First-principles data

## orthorhombic GeSe, two-dimensional crystal, 2-layer slab
LDA (VWN) results
theoretical minimum direct energy gap: 0.939 eV
lab value: GeSe (Pnma): smallest direct gap = 1.52 eV (nanostructure, 4 layers, diffuse reflectance)

## (11$\bar{2}$0) GaAlSb$_{2}$ surface (#160), 8.7 Å slab
HSE06@PBE results
theoretical band-gap energy: 1.15 eV

## (11$\bar{2}$0) Ag$_{3}$In surface (#187), 4.6 Å slab
revPBE results
remark: doubtful
N(E) within ~0.2 eV of E$_{F}$: 0.499 states/eV per atom

## NiSi2 (Fm-3m), (111) surface, 18.7 Å film
r²SCAN results
work function Φ: 4.68 eV
lab value: NiSi2 (Fm-3m): work function = 5.03 eV

## YNi$_{2}$B$_{2}$C (#139)
PBE results
remark: doubtful: it includes the strain energy of another functional's geometry
ΔH$_{f}$: -0.53 eV atom⁻¹

## (1 0 0) Ga$_{2}$PAs surface (#115), 17.7 Å slab
PBEsol results
theoretical minimum direct energy gap: 1.145 eV
lab value: GaP0.5As0.5 (alloy, F-43m): smallest direct gap = 2.04 eV (polycrystal, 1e+17 carriers per cm³, 300 K, electroreflectance)

## Li$_{2}$TaNbO$_{6}$ (#146), neutral vacant Ta site (VTa), 40-atom host supercell, chemical potentials taken from the elemental phases
WC results
remark: doubtful: it includes the strain energy of another functional's geometry
ΔE$_{f}$: 18.16 eV

## RbLuSe$_{2}$ (#166), neutral vacant Rb site (VRb), 28-atom host supercell, chemical potentials taken from the elemental phases
PBE results
ΔE$_{f}$: 2.52 eV